First-principles data

Q: What does PBEsol give for MnFeCoPt (space group Pmm2)?
A: The volume is 12.1 A^3/atom.

Q: What does MACE-MPA-0 (machine-learned potential) give for cobalt(II) telluride (space group P6₃/mmc) (+1.5% biaxial (0001) strain at constant perpendicular cell length)?
A: The total energy per atom referenced to zero strain is 5.748 meV per atom and the average in-plane stress (tensile positive) is 3.358 GPa.

Q: What does r2SCAN give for Ti₃Ru₂Al₃ (space group Pmm2) (+1.6% strain applied along the [100] axis)?
A: The net spin moment is 0.22 Bohr magnetons per atom.

Q: What does PBE give for CoCuAl6 (space group P-6m2)?
A: The DOS within ~0.2 eV of EF is 0.373 states/eV per atom.

Q: What does r2SCAN give for fct CoPt?
A: The DOS within ~0.2 eV of EF is 0.750 states/eV per atom, the average Fermi velocity is 4.625 10⁵ m/s, the spin polarization near the Fermi level is -65.54 % and the maximum site-projected spin moment is 2.189 Bohr magnetons.
In experiments on it, the ordered moment is 1.7 μB (for Co, on a powder).

Task: estimate the HSEsol result for Ga₂AlAs₃ (space group Imm2) (+1.6% (001) biaxial strain).
Answer: calculated Eg^dir 1.414 eV

Task: estimate the PET-OMAD-S (machine-learned potential) result for NaAuTe (space group P4/nmm) (remark: without LO-TO splitting).
Answer: ω_max(Γ) 155 1/cm

Q: What does PBE give for GaAlPSb (space group I2₁2₁2₁) (+5.4% shear, axes [100] and [001])?
A: The electron effective mass m* is 0.08 mₑ.

Task: estimate the LDA result for NbNiSi (space group F-43m) (-1.5% (111) biaxial strain).
Answer: DOS within ~0.2 eV of EF 0.884 states/eV per atom, average Fermi velocity 3.249 10⁵ m/s, total energy per atom referenced to zero strain 6.788 meV per atom and average in-plane stress (tensile positive) -4.916 GPa

Task: estimate the PBEsol+D3(BJ) result for Ga₄PNSb₂ (space group I-4).
Answer: electron effective mass m* 0.06 mₑ

Task: estimate the PBE result for Tl₂LiBiCl₆ (space group P4/mmm) (lattice fixed to that of Cs₂LiBiCl₆) (remark: without LO-TO splitting).
Answer: ω_max(Γ) 229 1/cm

Q: What does LDA give for AuCuNiSn (space group Pmn2₁)?
A: The DOS within ~0.2 eV of EF is 0.464 states/eV per atom.

Q: What does RPBE give for SnSiO₄ (space group Cmmm) (+2.4% biaxial (010) strain at constant perpendicular cell length) (remark: without LO-TO splitting)?
A: The ω_max(Γ) is 739 1/cm.

Q: What does PBE0@PBE give for LaLuO₂S (space group P3m1) (-1.5% (0001) biaxial strain)?
A: The calculated Eg^dir is 5.051 eV.

Task: estimate the PBE+D3 result for gold monochloride (space group P6₃mc).
Answer: lowest zone-center optical phonon frequency (negative if imaginary) -71.25 1/cm

Q: What does PBE0@PBE give for alpha-tungsten(VI) oxide (space group P4/ncc)?
A: The calculated bandgap energy is 3.43 eV.
Experiment gives WO3 (P21/c) a band gap of 2.6 eV (n-type).

Task: estimate the r2SCAN result for Mo₂GaC MAX phase (space group P6₃/mmc) (-2.4% (11-20) biaxial strain).
Answer: DOS within ~0.2 eV of EF 0.523 states/eV per atom, total energy per atom referenced to zero strain 17.39 meV per atom and average in-plane stress (tensile positive) -8.752 GPa

Task: estimate the MACE-MPA-0 (machine-learned potential) result for AlInO₃ (space group R3c).
Answer: isotropic shear modulus μ (Hill approximation) 91.27 GPa, Young's modulus (Voigt–Reuss–Hill average) 231.7 GPa, elastic tensor component C11 344.4 GPa, elastic tensor component C12 148.3 GPa, elastic tensor component C13 84.74 GPa and elastic tensor component C33 231.5 GPa

Task: estimate the PBE result for ScNbSn4 (space group F222).
Answer: DOS within ~0.2 eV of EF 0.406 states/eV per atom

Q: What does HSE06@PBE give for MgCdSSe (space group Pmm2) (+1% [010] uniaxial strain, lateral dimensions fixed)?
A: The calculated Eg^dir is 2.506 eV.

Q: What does PBE give for Na₅LiS₆ (space group Amm2)?
A: The electron effective mass m* is 0.38 mₑ.

Task: estimate the PET-OMAD-S (machine-learned potential) result for BaSrSi₄ (space group P2/m).
Answer: E_form -0.41 eV atom⁻¹

Q: What does PBE give for LuYIn₄Ga₂ (space group Pmm2) (+2% (001) biaxial strain)?
A: The DOS within ~0.2 eV of EF is 0.414 states/eV per atom.

Task: estimate the r2SCAN result for TiRuIrAl (space group P4mm) (+3.6% (110) biaxial strain).
Answer: total energy per atom referenced to zero strain 45.02 meV per atom and average in-plane stress (tensile positive) 13.68 GPa